Computed values

optB86b-vdW run on HoNa2O4Sc in #10 finished: mean atomic volume = 12.7 A^3/atom
r²SCAN run on NNi2W3 in #213 finished: mean atomic volume = 12.1 A^3/atom
r²SCAN run on Cs2F6MnV in #225 finished: mean atomic volume = 15.8 A^3/atom
r2SCAN+rVV10 run on LiTlBe2S4 in I-4 finished: mean atomic volume = 18.1 A^3/atom
r2SCAN+rVV10 run on BaI8Pb3 in #166 finished: mean atomic volume = 44.5 A^3/atom
GGA-PBE run on Au3Tm in #194 finished: mean atomic volume = 19.8 A^3/atom; vs measured: Au3Tm (Pmmn): volume = 18.83 Å³/atom (diffraction)
r²SCAN run on C2Ca in #36 finished: mean atomic volume = 16.2 A^3/atom; vs measured: C2Ca (P-1): volume = 16.32 Å³/atom (diffraction)
r²SCAN run on CeCs2O8P2 in #164 finished: mean atomic volume = 20.4 A^3/atom